When Ge-I is calculated with revPBE, the bulk modulus is 56 GPa. As measured, it has a bulk modulus of 75 GPa (4-coordinated).
When Tl3TaS4 (I-43m) is calculated with r2SCAN, the volume is 29.1 Å³/atom. As measured, it has a volume of 28.20 Å³/atom (diffraction).
When brownmillerite-type Co2Sr2O5 (Ima2, no. 46) is calculated with PET-OMat, Reuss's bound at 300 K, on a structure that the potential relaxed and DFT didn't, the bulk modulus is 92 GPa.
We ran BEEF-vdW on β-GaS (P63/mmc, no. 194) and found that its elastic constant C33 is 26.5 GPa, its elastic constant C44 is 3.5 GPa and its elastic constant C66 is 37.4 GPa. As measured, it has a C33 of 36 GPa (295 K, ultrasound), a C44 of 12 GPa (single crystal) and a C66 of 44.3 GPa (Brillouin scattering by Polian et al.).
We ran LAK on monoclinic ZnCs2Ge3S8 (P21/c, no. 14) (remark: it relaxed far from the starting structure) and found that its volume is 28.9 Å³/atom. As measured, ZnCs2Ge3S8 (P21/c) has a volume of 27.55 Å³/atom (293 K, diffraction).
We ran r2SCAN on sphalerite ZnTe (on the r2SCAN+D4 structure) and found that its electronic permittivity is 7.83. In experiments on ZnTe (F-43m), the electronic permittivity is 7.3 (zincblende).
We ran HSE06+D3, Reuss's bound, as under hydrostatic pressure on alpha-BiB3O6 (C2) and found that its bulk modulus is 29 GPa. When BiB3O6 (C2) is measured, the bulk modulus is 38 GPa (high-pressure powder XRD).
When tetragonal ZnNa2Ge2Se6 (I4/mcm, no. 140) is calculated with AM05, the lattice constant a is 7.895 Å and the lattice constant c is 18.784 Å. When it is measured, a = 7.757, c = 18.734 Å (293 K, diffraction).